Simulation summary

Task: estimate the PBE+U result for Mn₆SbCoO₁₂ (P1, triclinic).
Answer: formation enthalpy -1.83 eV/atom

Q: What does GFN1-xTB (tight binding) give for SiGe (P3m1) (remark: doubtful: the gap is so narrow that the bands may be inverted)?
A: The electron band mass is 0.24 m₀.

Task: estimate the GFN1-xTB (tight binding) result for Co₂NiSi₆ (P3̄m1, trigonal).
Answer: lowest ω_opt(Γ) (< 0 if imaginary) 33.71 cm⁻¹

Task: estimate the r2SCAN+D3(BJ) result for Pt₃TeSSe₄ (Cm, monoclinic) (1 GPa).
Answer: maximum first-shell bond length around selenium 2.541 angstrom and ΔV/V0 -2.876 %

Task: estimate the PBEsol result for Ru3Co6Ni5 (P3m1).
Answer: formation enthalpy 0.10 eV/atom

Task: estimate the PBE result for RuNi (R-3m) (+1.5% biaxial strain in the (0001) plane).
Answer: unit cell dimension a 2.659 angstrom, c-axis length 12.51 angstrom, ρ_calc 10.39 g/cm^3, mean nearest-neighbour (NN) spacing 2.589 angstrom, shortest Ru–X distance (X in the first shell) 2.589 angstrom and maximum first-shell bond length around ruthenium 2.659 angstrom

Task: estimate the rVV10 result for Al₄TeSeS₂ (P3m1, trigonal) (remark: without LO-TO splitting).
Answer: highest phonon wavenumber at q = 0 (without LO–TO splitting) 447 cm⁻¹

Experiment gives NbN (P-6m2) a volume of 10.44 Å³/atom (diffraction).
Task: estimate the r2SCAN result for WC-type niobium(III) nitride.
Answer: cell volume per atom 11.1 Å³/atom

Q: What does r2SCAN give for Rb2ClBr (P4/mmm) (+1.5% biaxial strain in the (001) plane)?
A: The computed Eg (direct) is 4.707 eV.

As measured, SiC (P63mc) has a band gap of 3.26 eV (4H polytype).
Task: estimate the r2SCAN result for 4H-SiC (P63mc).
Answer: computed VBM–CBM gap 2.63 eV

Q: What does SevenNet-l3i5 (machine-learned potential) give for In2Ga2N3Sb (P1)?
A: The formation enthalpy is 0.09 eV/atom.

Q: What does B3LYP give for InGaAlSb₃ (P1, triclinic) (P1-type order, 56% pairs of dissimilar atoms) (remark: doubtful: it includes the strain energy of another functional's geometry)?
A: The ΔE vs. Cm order is 0.246 meV atom⁻¹.

Q: What does TASK give for ilmenite-type magnesium metagermanate (R3̄, rhombohedral) (2.5 GPa)?
A: The reciprocal of the direction-averaged inverse hole effective mass is 2.175 m₀.

Task: estimate the PBE+D3(BJ) result for ScB₇N₈ (Cm, monoclinic) (uniaxial strain ε = +3% along [010]).
Answer: computed VBM–CBM gap 1.55 eV

Task: estimate the PBE result for InGaAlN3 (P3m1).
Answer: electron band mass 0.12 m₀

Task: estimate the HSEsol result for ScY₂AlO₆ (P6̄m2, hexagonal) (cell parameters taken from ScIn₂AlO₆).
Answer: computed VBM–CBM gap 4.65 eV

When unstrained Y2O3 (cubic, Ia-3) is measured, the band gap is 5.6 eV.
Task: estimate the PBEsol result for A-type Y2O3 (P-3m1) (+1% biaxial strain in the (0001) plane).
Answer: computed Eg (direct) 4.273 eV

Q: What does HSE06@PBE give for cubic perovskite CsCdF3 (Pm-3m) (-2% biaxial strain in the (001) plane)?
A: The computed Eg (direct) is 6.845 eV.

Task: estimate the PBEsol result for Li₄CaCdGe₂ (R3̄m, rhombohedral).
Answer: computed VBM–CBM gap 0.00 eV

Q: What does PBE give for Sr₂TiRuO₆ (I4/m, tetragonal) ((001)-plane biaxial strain: -0.5%)?
A: The magnetic moment is 0.20 μ_B/atom.

Task: estimate the PBEsol result for dilithium oxide (Li₂O) (Fm3̄m, cubic) ((111)-plane biaxial strain: +1.6%).
Answer: total energy per atom referenced to zero strain 1.746 meV atom⁻¹ and average in-plane stress (σxx + σyy)/2 (tensile > 0) 2.719 GPa

Q: What does PBEsol give for CoWP (Pnma, orthorhombic) (uniaxial strain ε = +1% along [010])?
A: The cell volume per atom is 11.9 Å³/atom.

Task: estimate the r2SCAN result for ordered Ga₀.₅Al₀.₅N (P3m1, trigonal) (P3m1-type order, 50% pairs of dissimilar atoms) (remark: doubtful: it includes the strain energy of another functional's geometry).
Answer: energy relative to the P3m1 ordering with 33% unlike pairs -0.261 meV atom⁻¹

Task: estimate the LDA result for CrNbS₄ (Cmmm, orthorhombic) (uniaxial strain ε = +2% along [001]).
Answer: DOS within ~0.2 eV of EF 0.575 states/eV per atom, spin polarisation of the electronic states near the Fermi level 15.00 % and largest atomic spin magnetic moment 2.095 Bohr magnetons

Task: estimate the PBE result for NiAl (P213).
Answer: DOS within ~0.2 eV of EF 0.313 states/eV per atom

Task: estimate the PBE+U result for Ag2SnV3O8 (Cc).
Answer: unit cell dimension a 6.151 angstrom, unit-cell edge length b 11.03 angstrom, c-axis length 10.23 angstrom and conventional-cell β 92.20 deg

Task: estimate the PBEsol result for Ba3HfTi2O9 (Amm2) (-2.4% uniaxial strain along [001]) (remark: doubtful).
Answer: reciprocal of the direction-averaged inverse hole effective mass 1.262 m₀

Task: estimate the EAM (force field) result for FeCoPtNi (Pmmm) (remark: without LO-TO splitting).
Answer: highest phonon wavenumber at q = 0 (without LO–TO splitting) 278 cm⁻¹

Task: estimate the r2SCAN result for NaMgP (P4/nmm, tetragonal).
Answer: ρ_calc 2.037 g/cm^3, mean nearest-neighbour (NN) spacing 2.693 angstrom, unit cell dimension a 4.302 angstrom, c-axis length 6.897 angstrom and average P-site bond length (9 nearest neighbors) 2.913 angstrom

Q: What does PET-OMat-S (machine-learned potential) give for RhRuAl₂ (P4/mmm, tetragonal)?
A: The Voigt–Reuss–Hill shear modulus is 110.8 GPa, the Young's modulus E in the Hill approximation is 279.3 GPa, the elastic constant C11 is 343.5 GPa, the elastic constant C12 is 115.6 GPa, the elastic constant C13 is 126.8 GPa and the elastic constant C33 is 327.0 GPa.

Q: What does PBEsol give for cesium hexafluoroniobate(V) (CsNbF₆) (R3̄, rhombohedral) (uniaxial strain ε = -1.5% along [0001]) (remark: without LO-TO splitting)?
A: The highest phonon wavenumber at q = 0 (without LO–TO splitting) is 657 cm⁻¹.

Task: estimate the PBE result for MgCdSSe (P3m1, trigonal) ((101̄0)-plane biaxial strain: +2.4%) (remark: doubtful).
Answer: ε(0) 9.0